First-principles data

At the MACE-MPA-0 (machine-learned potential) level, HfTaNb2N4 in R-3m shows a lowest q = 0 optical phonon frequency ν_opt (minus sign if imaginary) of -37.96 cm^-1.
At the MS2 level, MoSnSe4 in No. 156 (remark: doubtful: it includes the strain energy of another functional's geometry) shows a formation energy from the elements of -0.29 eV/atom.
At the PBE level, breithauptite (NiSb) shows a near-Fermi-level density of states (DOS, window half-width ≈ 0.2 eV) of 0.543 states/eV per atom.
At the HSE06@PBE level, Sn2HfSiO8 in No. 35 shows a calculated Eg^dir of 3.834 eV.
According to GLLB-SC, Ti2InCsO6 in No. 121 (at 4 GPa) (remark: doubtful) has a harmonic mean of the directional hole effective masses of 1.723 m_e.
In the lab, NbSrO3 (Pnma) shows a volume of 13.07 Å³/atom (diffraction). At the PBEsol level, cubic perovskite NbSrO3 in No. 221 shows a mean atomic volume of 13.0 Å³ per atom.
At the r2SCAN+D3(BJ) level, MoW2S6 in No. 156 (-3% biaxial strain in the (0001) plane) shows a mean atomic volume of 17.1 Å³ per atom.
At the PBEsol level, BiLaBaCl8 in No. 5 (+1% uniaxial strain along [010]) shows a harmonic mean of the directional hole effective masses of 1.684 m_e, an energy relative to the unstrained structure of 0.487 meV atom⁻¹ and a uniaxial stress σ (positive in tension) of 0.664 GPa.
According to EAM (force field), WMo in Cmmm (+2% biaxial strain in the (010) plane) has a lowest q = 0 optical phonon frequency ν_opt (minus sign if imaginary) of 137.5 cm^-1.
According to PBEsol, Sn2Mg2As3 in No. 160 (-3% biaxial strain in the (10-10) plane) has a near-Fermi-level density of states (DOS, window half-width ≈ 0.2 eV) of 0.324 states/eV per atom.
At the PBEsol level, GaScO3 in No. 15 shows a calculated bandgap energy of 2.76 eV.
According to PBE, L21 Ru2MnSi has a mean atomic volume of 12.9 Å³ per atom.